Task: estimate the DFT-r2SCAN result for Co4MnNi in P2/m.
Answer: theoretical band gap 0.00 eV

Q: What does DFT-HSE06 give for As2Pd5Sn in Immm?
A: The theoretical band gap is 0.00 eV.

Task: estimate the DFT-HSE06 result for AlMn in Pm-3m.
Answer: theoretical band gap 0.00 eV

Q: What does GW (G0W0@PBE) give for calcium-ferrite-type CaGa2O4?
A: The theoretical band gap is 5.04 eV.

Measurements on Al3CeNi2 (P6/mmm) find a band gap of 0 eV (metallic, no gap).
Task: estimate the DFT-HSE06 result for Al3CeNi2 in P6/mmm.
Answer: theoretical band gap 0.00 eV

Task: estimate the DFT-HSE06 result for HfRb4Te4 in I-42m.
Answer: theoretical band gap 2.81 eV

Task: estimate the DD-r²SCANH result for N2O in Pnma ([001], [100] shear strain component = +1.12%).
Answer: theoretical band gap 10.87 eV

In experiments on Al0.6Ga0.4N (alloy, wurtzite, P63mc), the band gap is 4.72 eV (film, 295 K, optical transmission).
Task: estimate the GW (G0W0@PBE) result for Al3Ga2N5 in C2/m.
Answer: theoretical band gap 3.86 eV

Q: What does HSE12s give for Ba3Mg6Pt3Ag2Au in Fmm2 (+3% biaxial strain in the (010) plane, other dimensions held)?
A: The theoretical band gap is 0.00 eV.

Q: What does LDA+U give for CuGaMg2Se4 in I-4 (P = 4 GPa)?
A: The theoretical band gap is 1.46 eV.

Q: What does M11 give for Ge2SbScTe5 in P3m1 ((0001) plane strained biaxially by +1%)?
A: The theoretical band gap is 3.84 eV.

Q: What does DFT-HSE06 give for Ga2MgO4 in R3m?
A: The theoretical band gap is 4.32 eV.

Q: What does HSEsol+SOC give for C6H5I2N in P2_12_12_1 ((010) plane strained biaxially by +2%)?
A: The theoretical band gap is 3.72 eV.

Measurements on Ge2U (Cmmm) find a band gap of 0 eV (orthorhombic, a metal, no gap).
Task: estimate the DFT-HSE06 result for Ge2U in Cmmm.
Answer: theoretical band gap 0.00 eV

Q: What does DSH give for PbGeAl2F10 in C2?
A: The theoretical band gap is 8.28 eV.

Task: estimate the HSEsol result for Cu4ZnCdSn2S8 in C2 (-2% biaxial strain in the (001) plane).
Answer: theoretical band gap 1.30 eV

Q: What does DFT-HSE06 give for MoRe3S4Te4 in R3m?
A: The theoretical band gap is 0.00 eV.

Q: What does DFT-HSE06 give for AlGaIn6Sb8 in Amm2?
A: The theoretical band gap is 0.51 eV.

Q: What does HSE06+D3(BJ) give for C6H9N3S2 in P2_1 ((001) plane strained biaxially by +1.2%)?
A: The theoretical band gap is 2.91 eV.

As measured, unstrained Se (grey (trigonal), P3121) has a band gap of 1.8 eV.
Task: estimate the GW (G0W0@r²SCAN) result for Se in C222_1 (-1% uniaxial strain parallel to [010]).
Answer: theoretical band gap 1.66 eV

Q: What does DFT-HSE06 give for Tl6WO12 in R-3?
A: The theoretical band gap is 1.45 eV.

Q: What does DFT-HSE06 give for B2Ta3 in P4/mbm (+1.5% uniaxial strain parallel to [100])?
A: The theoretical band gap is 0.00 eV.

Task: estimate the HSE06+D3 result for C28H16N2 in C2/c (P = 6 GPa).
Answer: theoretical band gap 1.92 eV

Task: estimate the TASK result for full-Heusler Fe2GeTi in Fm-3m.
Answer: theoretical band gap 0.44 eV

Task: estimate the DFT-PBEsol result for LiMgAl4 in F-43m.
Answer: theoretical band gap 0.00 eV

Task: estimate the B3LYP result for Cs2O6PdTe in P-3m1.
Answer: theoretical band gap 3.93 eV

Task: estimate the OFR2 result for Co4Hf2Si3Ge in Amm2.
Answer: theoretical band gap 0.00 eV

Task: estimate the TPSSh result for In2Al3As3Sb2 in Imm2.
Answer: theoretical band gap 0.99 eV

Task: estimate the GAM result for C5HfSi3W in P3m1.
Answer: theoretical band gap 0.00 eV

Task: estimate the DFT-HSE06 result for C6Si3Ti2V in P3m1 (+2% strain along the [11-20] axis, no transverse cell relaxation).
Answer: theoretical band gap 0.00 eV

Q: What does DFT-HSE06 give for Sc8ZrC6 in R-3 (at 1.5 GPa)?
A: The theoretical band gap is 0.00 eV.

Q: What does DFT-HSE06 give for FeTl3 in P4_2/mnm?
A: The theoretical band gap is 0.00 eV.